formula & space group & case & method & remark & result & measured \\
\hline
TaAlB₄ (tantalum aluminum boride) & Pmmm & - & GGA-PBE & without LO-TO splitting & highest zone-center phonon frequency 955 cm-1 & - \\
Ag & - & - & GGA-PBEsol & - & volume 16.7 Å³/atom & volume 16.87 Å³/atom (diffraction) \\
CuAlI4 & - & sheet, +0.5% biaxial strain in its plane & HSE03 & - & electron affinity 4.21 eV & - \\
rhombohedral Sb₂Se₃ & R-3m & - & LDA & - & elastic constant C44 36.36 GPa; Poisson's ratio (Hill average) 0.241 & - \\
WMoCo₂Al₄ intermetallic & Pmm2 & -0.5% biaxial strain in the (001) plane & vdW-DF-cx & not the ground state & net magnetic moment 0.07 μB/atom & - \\
CaCd3Zn2S6 & P3m1 & - & HSE06@PBE & - & calculated smallest direct gap 2.449 eV & - \\
LiMg2Hg & Fm-3m & - & WC & - & volume 19.1 Å³/atom & - \\
SrAl2ZrO6 & R32 & - & GGA-PBE & doubtful & hole mass (harmonic mean over directions) 1.983 m_e & - \\
AgCu2Sn & F-43m & - & GGA-PBE & - & formation energy 0.13 eV/atom & - \\
Mo₆GaAl intermetallic & Pm-3 & - & GGA-PBEsol & - & density of states within about 0.2 eV of the Fermi level 0.441 states/eV per atom & - \\
SbVSe4 & P-6m2 & spins alternating (0001) planes & SCAN & doubtful: it includes the strain energy of another functional's geometry & energy relative to the ferromagnetic start 15.87 meV per V atom & - \\
Rb₆Fe₂O₅ (rubidium iron oxide) & Cm & - & r²SCAN & - & net magnetic moment 0.00 μB/atom & - \\
IrPd₃Si₄ (iridium palladium silicide) & P4mm & - & GGA-PBE & - & formation energy -0.52 eV/atom & - \\
MnWPAs & P3m1 & - & MACE-MPA-0 (machine-learned potential) & not the ground state & volume 14.2 Å³/atom & - \\
Fe₂Co₃Ni₃ intermetallic & Fmmm & -1.5% uniaxial strain along [010] & GGA-PBEsol & - & volume 10.6 Å³/atom & - \\
Li₂TaNbO₆ (lithium tantalum niobium oxide) & R-3 & +2.4% uniaxial strain along [0001], other dimensions held & LDA & - & mean distance to the nearest neighbour 1.975 Å; shortest distance from Nb to its first shell of neighbours 1.977 Å; longest distance from Nb to its first shell of neighbours 1.977 Å & - \\